Calculated properties

CaCu5-type LaNi5 in P6/mmm was studied in LAK, where its spin magnetic moment μ<sub>S</sub> on the nickel atom equals 0.70 Bohr magnetons.
millerite (NiS) in R3m, #160 was studied in r²SCAN+D3 (remark: D3 may have made this false), where its spin magnetic moment μ<sub>S</sub> on the nickel atom equals 0.25 Bohr magnetons. In experiments on NiS (B8 (NiAs type), P63/mmc), the ordered moment is 1.5 μB (for Ni, at 0 K).
Within HSEsol, BaNiF4 in Cmc21 is found to have a spin magnetic moment μ<sub>S</sub> on the nickel atom of 1.73 Bohr magnetons. In the lab, it shows an ordered moment of 1.96 μB (orthorhombic, for Ni, 4.2 K).
Within B3LYP, La4Ni3O10 in Cmce is found to have a spin magnetic moment μ<sub>S</sub> on the nickel atom of 1.44 Bohr magnetons.
γ-Ni was studied in r²SCANh, where its spin magnetic moment μ<sub>S</sub> on the nickel atom equals 0.91 Bohr magnetons. In the lab, Ni (Fm-3m) shows an ordered moment of 0.62 μB (for Ni, neutron scattering).
gamma′-Ni<sub>3</sub>Al was studied in optB88-vdW, where its spin magnetic moment μ<sub>S</sub> on the nickel atom equals 0.26 Bohr magnetons. Experiment gives Ni3Al (Pm-3m) an ordered moment of 0.075 μB (cubic Cu3Au type (L1_2), for Ni, magnetisation).
monoclinic NiPS<sub>3</sub> in C2/m, #12 was studied in AM05 (remark: it relaxed far from the starting structure), where its spin magnetic moment μ<sub>S</sub> on the nickel atom equals 0.96 Bohr magnetons. Experimentally, it has an ordered moment of 1.05 μB (monoclinic layered honeycomb, for Ni, quoted from earlier experiment).
dwornikite (NiSO<sub>4</sub>·H<sub>2</sub>O) was studied in MS2, where its spin magnetic moment μ<sub>S</sub> on the nickel atom equals 1.68 Bohr magnetons.
Within MS2, Heusler Ni2MnSn in Fm-3m is found to have a spin magnetic moment μ<sub>S</sub> on the nickel atom of 0.00 Bohr magnetons and a spin magnetic moment μ<sub>S</sub> on the manganese atom of 3.63 Bohr magnetons.
Within revTPSS, wolframite NiWO<sub>4</sub> is found to have a spin magnetic moment μ<sub>S</sub> on the nickel atom of 1.54 Bohr magnetons. In the lab, NiWO4 (P2/c) shows an ordered moment of 2.25 μB (for Ni, by neutron diffraction, on a single crystal).
hexagonal Yb<sub>2</sub>Ni<sub>12</sub>P<sub>7</sub> in P-6, #174 was studied in r²SCAN+rVV10, where its spin magnetic moment μ<sub>S</sub> on the nickel atom equals 0.00 Bohr magnetons.
trigonal Ba<sub>3</sub>NiTa<sub>2</sub>O<sub>9</sub> in P-3m1, #164 was studied in PBE+U, where its spin magnetic moment μ<sub>S</sub> on the nickel atom equals 1.75 Bohr magnetons.
Ni2P in P-62m was studied in r²SCANh, where its spin magnetic moment μ<sub>S</sub> on the nickel atom equals 0.00 Bohr magnetons.
Within PBEsol, pyrite-type NiS<sub>2</sub> in Pa-3, #205 is found to have a spin magnetic moment μ<sub>S</sub> on the nickel atom of 0.13 Bohr magnetons. When it is measured, the ordered moment is 1.17 μB (for Ni).
Heusler Ni<sub>2</sub>VGa was studied in vdW-DF2, where its spin magnetic moment μ<sub>S</sub> on the nickel atom equals 0.00 Bohr magnetons and its spin magnetic moment μ<sub>S</sub> on the vanadium atom equals 0.00 Bohr magnetons.
Within AM05, Heusler Ni<sub>2</sub>MnIn is found to have a spin magnetic moment μ<sub>S</sub> on the nickel atom of 0.35 Bohr magnetons and a spin magnetic moment μ<sub>S</sub> on the manganese atom of 3.41 Bohr magnetons. In the lab, it shows an ordered moment of 0.2 μB (for Ni, 50 K, neutron powder diffraction) and an ordered moment of 3.7 μB (for Mn, 15 K, XMCD).
Within BLYP, NiCr2O4 in Fd-3m is found to have a spin magnetic moment μ<sub>S</sub> on the nickel atom of 1.29 Bohr magnetons and a spin magnetic moment μ<sub>S</sub> on the chromium atom of 2.32 Bohr magnetons. Measurements on NiCr2O4 (Fddd) find an ordered moment of 1.83 μB (for Ni, 2 K, neutron powder diffraction) and an ordered moment of 1.49 μB (for Cr, 2 K, neutron powder diffraction).
perovskite KNiF3 in Pm-3m was studied in r2SCAN, where its spin magnetic moment μ<sub>S</sub> on the nickel atom equals 1.68 Bohr magnetons. As measured, it has an ordered moment of 1.9 μB (perovskite, for Ni, neutron diffraction).
Within optB86b-vdW, NiO in Fm-3m is found to have a spin magnetic moment μ<sub>S</sub> on the nickel atom of 1.32 Bohr magnetons. Experiment gives it an ordered moment of 2 μB (rock salt, for Ni).
kagome-staircase Ni<sub>3</sub>V<sub>2</sub>O<sub>8</sub> was studied in PBE0, where its spin magnetic moment μ<sub>S</sub> on the nickel atom equals 1.70 Bohr magnetons. Experiment gives Ni3V2O8 (Cmce) an ordered moment of 2.4 μB (single crystal, for Ni, 0.1 K, single-crystal neutron diffraction).
LiNiPO4 in Pnma was studied in r²SCAN+rVV10, where its spin magnetic moment μ<sub>S</sub> on the nickel atom equals 1.67 Bohr magnetons. In experiments on it, the ordered moment is 2.2 μB (olivine, for Ni).
cubic Ni<sub>3</sub>S<sub>4</sub> in Fd-3m, #227 was studied in vdW-DF-cx, where its spin magnetic moment μ<sub>S</sub> on the nickel atom equals 0.00 Bohr magnetons.
orthorhombic NiSO<sub>4</sub> in Cmcm, #63 was studied in r²SCAN+D3, where its spin magnetic moment μ<sub>S</sub> on the nickel atom equals 1.68 Bohr magnetons. In experiments on it, the ordered moment is 2.1 μB (CrVO4 type, for Ni, neutron diffraction).
orthorhombic NiNb<sub>2</sub>O<sub>6</sub> in Pbcn, #60 was studied in optB88-vdW, where its spin magnetic moment μ<sub>S</sub> on the nickel atom equals 1.52 Bohr magnetons.